DFT results

Bi7O5F11 [C2], on the r2SCAN structure; evGW0; calculated band gap 6.2 eV; vs expt.: band gap 4.05 eV (UV-vis diffuse reflectance)
MnP-type CrAs; revPBE+D3; formation energy per atom -0.3 eV atom⁻¹
CeCo3B2 [P6/mmm]; revPBE+D3; formation energy per atom -0.5 eV atom⁻¹
β-CoAl; LAK; B_0 133 GPa; vs expt.: bulk modulus 162 GPa (CsCl type)
HoPt3 [Pm-3m]; r²SCAN+D3; formation energy per atom -1.1 eV atom⁻¹
C14 TiCr2; vdW-DF-cx; formation energy per atom -0.1 eV atom⁻¹
Sr(N3)2 [Fddd]; r²SCAN+rVV10; formation energy per atom -0.3 eV atom⁻¹; vs expt.: formation enthalpy 8.8 kJ/mol (298 K)
rock-salt UN; revPBE; net magnetic moment μ 0.7 μB/atom
hcp Re [P63/mmc]; rVV10; polycrystalline shear modulus G 170 GPa; polycrystalline elastic modulus E 439 GPa; isotropic Poisson ratio ν 0.291; elastic constant C11 593 GPa; elastic constant C12 257 GPa; elastic constant C13 202 GPa; vs expt.: shear modulus 180.44 GPa (hcp (A3)), Young's modulus 460 GPa (hcp, 293 K, in tension), Poisson's ratio 0.26 (polycrystal, 298 K), C11 616 GPa (hcp), C12 270 GPa (single crystal, 300 K), C13 206 GPa (single crystal, 298 K, adiabatic)
TbInO3 [P6_3cm]; RPBE (remark: 4f levels left out); calculated band gap 2.0 eV
Li2In2SiS6 [Cc], on the r2SCAN structure; HISS; calculated E_g^dir 3.75 eV; vs expt.: optical gap 3.61 eV (at an unstated temperature)
orthorhombic GdScO3; rVV10; formation energy per atom -3.7 eV atom⁻¹
Na2In2GeSe6 [Cc]; r²SCAN; volume per atom 29 Å3/atom; vs expt.: volume 28.33 Å³/atom (293 K, diffraction)
galenobismutite (PbBi2S4); r²SCAN+D3; formation energy per atom -0.5 eV atom⁻¹
C15 LuFe2 [Fd-3m]; B3LYP; cell length a 7.374 Å; vs expt.: a = 7.222 Å (C15 Cu2Mg type)
wurtzite BeO [P63mc]; HSE; B_0 228 GPa; vs expt.: bulk modulus 222.83 GPa (wurtzite, 298 K, isothermal, Hill average from single-crystal constants, ultrasonic pulse)
K3Ta2AsS11 [Cc], on the r2SCAN structure; HSE; calculated band gap 2.8 eV; vs expt.: optical gap 2.21 eV (powder, electronic absorption spectroscopy)
KTP-type TlTiO(PO4); r²SCAN+D4; volume per atom 14 Å3/atom; vs expt.: volume 13.72 Å³/atom (293 K, diffraction)
CsCl-type CsBr [Pm-3m]; BEEF-vdW; cell length a 4.459 Å; vs expt.: a = 4.296 Å (CsCl type)
beryllonite (NaBePO4) [P21/c]; r²SCAN; cell length a 8.118 Å; lattice parameter b 7.787 Å; lattice parameter c 16.316 Å; lattice angle β 119.78 °
Bi2MoO6 [P2_1/c]; r²SCAN (remark: of the electrons alone, at long wavelengths); n 2.25; birefringence Δn 0.0254
alpha′-NaV2O5; HSE; volume per atom 13 Å3/atom; vs expt.: volume 12.25 Å³/atom (295 K, diffraction)
columbite-type CaNb2O6, on the r2SCAN structure; r²SCAN with its own U and V; calculated band gap 5.2 eV
9R-BaRuO3 [R-3m]; r²SCANh; cell length a 5.748 Å; lattice parameter c 21.592 Å; vs expt.: a = 5.75, c = 21.6 Å (9R, ceramic)
ZrSeS [P3m1]; revPBE (remark: it relaxed far from the starting structure); formation energy per atom -1.4 eV atom⁻¹
zinc-blende GaAs [F-43m]; BLYP; cell length a 5.859 Å; vs expt.: a = 5.65 Å (300 K)
Fe2BP3O12 [P6_3/m], on the r2SCAN+U structure; HISS; calculated band gap 5.1 eV
antifluorite K2Se; rVV10; formation energy per atom -1.2 eV atom⁻¹; vs expt.: formation enthalpy -395 kJ/mol (298 K)
Tl2Te [C2/c]; vdW-DF2 (remark: it relaxed far from the starting structure); volume per atom 41 Å3/atom; vs expt.: volume 32.68 Å³/atom (293 K, diffraction)
AgBiP2Se6 [R-3]; PBE0; calculated band gap 2.9 eV; vs expt.: band gap 1.44 eV (single crystal, optical transmission)
LiGdF4 [I41/a]; B3LYP (remark: in its own antiferromagnetic order); net magnetic moment μ 0.0 μB/atom
Cu2CoSnS4 [I-42m]; B3LYP; cell length a 5.499 Å; lattice parameter c 11.071 Å; vs expt.: a = 5.396, c = 10.789 Å (diffraction)